Computed values

Formula  Space group  System  Theory  Remark  Result  experiment
MgRh2Si  #225  -  PET-OMAD-S (machine-learned potential)  without LO-TO splitting  highest zone-center phonon 357 cm-1  -
Pt3Rh  #187  -  DFT-HSE06  -  density of states within about 0.2 eV of the Fermi level 1.385 states/eV per atom; mean Fermi velocity 3.732 10⁵ m/s  -
Cd3BiBr2Cl  #6  -  DFT-PBEsol  -  mean distance from the Bi site to its 4 nearest neighbours 2.780 Å  -
Rh3Sn  #139  -3% isotropic strain within the (100) plane  DFT-r2SCAN  without LO-TO splitting  highest zone-center phonon 240 cm-1  -
Sr2CaMg6Sb6  #162  -  PET-OMat-S (machine-learned potential)  -  shear modulus (Hill average) 24.71 GPa; Young's modulus (Hill average) 60.75 GPa; highest zone-centre vibration of the computed cell 243.8 cm⁻¹; energy of mixing from CaMg2Sb2 and SrMg2Sb2 in the P-3m1 structure 3.274 meV/atom; Poisson's ratio (Hill average) 0.229; longitudinal speed of sound in a polycrystal 4.192 km/s  -
RaCd2Bi2  #164  -  DFT-r2SCAN  without LO-TO splitting  highest zone-center phonon 109 cm-1  -
SrCaF4  R-3m  -  PBEsol+D3  -  volume 14.5 Å³/atom  -
Hg3In3AsP2Se3  #8  -  DFT-r2SCAN  -  highest zone-centre vibration of the computed cell 326.0 cm⁻¹; energy of mixing from HgInAsSe and HgInPSe in the R3m structure 0.263 meV/atom  -
SnSi4Ge3C2  #44  -  DFT-HSE06  -  density of states within about 0.4 eV of the Fermi level 0.102 states/eV per atom; energy of mixing from SnSi4Ge5 and SnSi4C5 in the Imm2 structure 305.1 meV/atom  -
RhNiZn2  #123  -  DFT-PBEsol  -  elastic constant C13 163.8 GPa; elastic constant C33 236.4 GPa; elastic constant C44 125.5 GPa; Poisson's ratio (Hill average) 0.316; longitudinal speed of sound in a polycrystal 5.456 km/s; transverse speed of sound in a polycrystal 2.830 km/s  -
AgCd2BO4  #121  cell parameters taken from AgZn2BO4  PET-OMat-S (machine-learned potential)  without LO-TO splitting  highest zone-center phonon 1011 cm-1  -
SrRu2GeAs  #107  -  DFT-PBEsol  doubtful: it relaxed to a cell whose proportions differ from the given one's by over 8%  volume 18.6 Å³/atom  -
TiSn3Te4S4  P2/m  -  DFT (LDA)  doubtful: it includes the strain energy of another functional's geometry  energy of mixing from TiSn3S8 and TiSn3Te8 in the P2/m structure 26.61 meV/atom  -
AuSnSb  #156  -  SevenNet-l3i5 (machine-learned potential)  without LO-TO splitting  highest zone-center phonon 99 cm-1  -
NiP2O6  C2/m  -  DFT-PBEsol  -  formation energy -1.75 eV/atom  -
orthorhombic CsPbBr3  #62  -0.8% [001] uniaxial strain  vdW-DF3-opt2  -  volume 36.8 Å³/atom  unstrained CsPbBr3 (Pnma): volume 39.66 Å³/atom (293 K, diffraction)
Ca2SnO4  #55  pressurized to 12 GPa  RS-DDH  -  theoretical band gap 5.75 eV  Ca2SnO4 (Pbam) at ambient pressure: band gap 5.05 eV
Mg2Cu3Zn3  #38  -  PET-MAD-S 1.6 (machine-learned potential)  without LO-TO splitting  highest zone-center phonon 316 cm-1  -
PbSi7C2Ge6  #44  +1.6% [001] uniaxial strain  r²SCAN+rVV10  -  theoretical band gap 0.00 eV  -
Cr2InB2  Cmmm  -  SevenNet-l3i5 (machine-learned potential)  -  shear modulus (Hill average) 53.29 GPa; Young's modulus (Hill average) 144.7 GPa; Poisson's ratio (Hill average) 0.357; longitudinal speed of sound in a polycrystal 5.842 km/s; transverse speed of sound in a polycrystal 2.752 km/s; elastic Debye temperature 410.3 K  -
HfPdNi2Ge2  P4mm  +3% biaxial strain in the (001) plane  DFT-PBEsol  -  volume 14.7 Å³/atom  -
Pd2SiGeS6  Cm  -  r²SCAN+rVV10  -  mean distance from Ge to its 4 nearest neighbours 2.229 Å; mean distance from Si to its 4 nearest neighbours 2.149 Å  -
HgZn7S6Te2  P3m1  +2% biaxial strain in the (0001) plane  EV93  -  theoretical band gap 0.68 eV  -
Al2SSe2  #9  +1% isotropic strain within the (010) plane  TASK  -  theoretical band gap 4.42 eV  -